[GGA-PBEsol] Ta3N5 (Cmcm, orthorhombic): formation energy = -1.18 eV/atom [observed: formation enthalpy -849.8 kJ/mol (powder, high-temperature oxide melt drop solution calorimetry)]
[SevenNet-0 (machine-learned potential)] MgCsBr3 (R-3m, rhombohedral): formation energy = -1.76 eV/atom
[SevenNet-0 (machine-learned potential)] C54 TiSi2 (Fddd, orthorhombic): formation energy = -0.60 eV/atom [observed: formation enthalpy -42.9 kcal/mol (orthorhombic)]
[r²SCAN] β-Si3N4 (P63/m): formation energy = -1.28 eV/atom [observed: formation enthalpy -828 kJ/mol, or -1.226 eV/atom (powder, 298.15 K, fluorine combustion calorimetry)]
[GGA-PBEsol] Pb4Te2SSe (Pmmm, orthorhombic): formation energy = -0.40 eV/atom
[r2SCAN+rVV10] ordered Hf0.5Ti0.5Si2 (Amm2, orthorhombic) (remark: doubtful: it includes the strain energy of another functional's geometry): formation energy = -0.57 eV/atom
[DFT-LDA] Y4S3O3 (Pnc2, orthorhombic) (remark: doubtful: it includes the strain energy of another functional's geometry): formation energy = -2.91 eV/atom
[r²SCAN] TiSi2C3 (P63mc, hexagonal): formation energy = -0.27 eV/atom